DFT results

| Compound | Space group | Case | Theory | Remark | Result | experimental value |
|---|---|---|---|---|---|---|
| Gd7HfO32SiV7 | No. 42 | - | DFT-HSE06 | the magnetic order is undecided | maximum local magnetic moment 6.89 μ_B; volume magnetization μ0M 0.12 T; energy of the lowest non-ferromagnetic order relative to the ferromagnetic state -1 meV per magnetic atom | - |
| Bi2Nb3S6 | No. 193 | - | DFT-r2SCAN | - | shear modulus μ 27 GPa; modulus of elasticity in tension 73 GPa | - |
| CsC6O3NH4 | No. 14 | - | DFT-r2SCAN | - | volume per atom 12.8 Å^3/atom | volume = 12.73 Å³/atom (296 K, diffraction) |
| BiGeN2Zr6 | No. 59 | - | DFT-PBEsol | - | magnetization M 0.00 μB per atom | - |
| Nb8O12Rb3 | No. 139 | - | DFT-r2SCAN | - | shear modulus μ 61 GPa; modulus of elasticity in tension 153 GPa | - |
| BeGa2O4 | R-3 | N on O's site | r2SCAN, against HSE06's band edges | - | donor transition level below the conduction band minimum 4.33 eV; acceptor ionization energy ΔEA from the valence band edge 2.96 eV; depth of the deepest energy level introduced by nitrogen 2.04 eV | - |
| La23TcO25(O2)11F | Pm | (10-1) surface | DFT-r2SCAN | perhaps lowered by a distortion | γ_surf 0.64 J/m^2 | - |
| CoGa3 | No. 65 | - | DFT-r2SCAN | - | density ρ 7.15 g/cm3; energy above the convex hull of competing phases 34 meV per atom; cohesive energy 3.46 eV atom⁻¹; total DOS at the Fermi energy 0.39 per eV per atom | - |
| Co3FeSi2Ti2 | No. 224 | (2 1 1)-oriented surface | DFT-r2SCAN | - | γ_surf 2.68 J/m^2 | - |
| B2GeIrMg4 | No. 140 | - | DFT-r2SCAN | - | volume per atom 14.7 Å^3/atom | - |
| Ag2MgSnO4 | C2/c | Pd on Ag's site | the study of a defect (r2SCAN+rVV10, along one configuration coordinate) | - | acceptor emission bandwidth at RT 0.23 eV | - |
| AgAl24O36 | P2/m | - | DFT-r2SCAN | - | maximum local magnetic moment 0.28 μ_B; volume magnetization μ0M 0.00 T; energy of the lowest non-ferromagnetic order relative to the ferromagnetic state -21.6 meV per magnetic atom | - |
| CsMg2Au4 | P4/mmm | - | DFT-PBEsol | - | formation energy per atom -0.31 eV atom⁻¹ | - |
| Mg2CdZnTe4 | I-4 | - | DFT-r2SCAN | - | density ρ 4.65 g/cm3; energy above the convex hull of competing phases 10 meV per atom; cohesive energy 2.68 eV atom⁻¹ | - |
| scandium oxide | No. 12 | (1 0 0)-oriented surface | r2SCAN+rVV10 | - | γ_surf 1.33 J/m^2 | - |
| B4LaW | No. 65 | (1 3 1)-oriented surface | r2SCAN+rVV10 | - | γ_surf 2.43 J/m^2 | - |
| Ga10O14S | No. 12 | - | DFT-r2SCAN | - | shear modulus μ 67 GPa; modulus of elasticity in tension 179 GPa | - |
| Ge3Y5 | No. 193 | (10-11)-oriented surface | r2SCAN+rVV10 | - | γ_surf 1.51 J/m^2 | - |
| ordered Ta0.8Nb0.2Re | No. 139 | species: O2 | DFT-r2SCAN | - | energy liberated on incorporation of O2 7.90 eV per molecule; first-step gravimetric O2 capacity 8.7 % | - |
| spinel cobalt(II,III) oxide | - | (3 1 1)-oriented surface | r2SCAN+U | - | E_vac − E_VBM 5.84 eV | - |
| Ba6O2Sn | No. 12 | (1 1 -2)-oriented surface | r2SCAN+rVV10 | - | γ_surf 0.38 J/m^2 | - |
| copper monotelluride | No. 156 | - | r2SCAN+rVV10 | - | magnetization M 0.00 μB per atom | - |
| C8Sc3V6 | No. 167 | - | DFT-r2SCAN | - | density ρ 4.80 g/cm3; energy above the convex hull of competing phases 97 meV per atom; cohesive energy 6.53 eV atom⁻¹; total DOS at the Fermi energy 0.28 per eV per atom | - |
| MnNNi3 | No. 221 | - | DFT-r2SCAN | - | theoretical bandgap 0.00 eV | - |